Calculated properties

monoclinic CdHg$_{2}$TeS$_{2}$ in Cc / r2SCAN+rVV10 / volume 28.2 Å3/atom
hexagonal TiCl$_{2}$ (titanium(II) chloride) in P6$_{3}$/mmc / r2SCAN+D4 / volume 19.8 Å3/atom
monoclinic AuCu$_{2}$O$_{4}$ in C2/m / r2SCAN meta-GGA / volume 11.4 Å3/atom
hexagonal MoMn$_{3}$N$_{4}$ in P6$_{3}$/mmc / r2SCAN meta-GGA / volume 9.6 Å3/atom
tetragonal BiRh in P4/nmm / optB86b-vdW / volume 25.1 Å3/atom; vs experimental value: BiRh (P63/mmc): volume = 20.55 Å³/atom (diffraction)
monoclinic Pt$_{2}$OsSb$_{2}$As$_{2}$Te$_{2}$ in P2$_{1}$ / r2SCAN+rVV10 / volume 20.9 Å3/atom
monoclinic TiLaClF$_{6}$ in P2$_{1}$/m / r2SCAN meta-GGA / volume 16.2 Å3/atom
orthorhombic Be$_{3}$MgTe$_{4}$ in Pmn2$_{1}$ / r2SCAN meta-GGA / volume 25.2 Å3/atom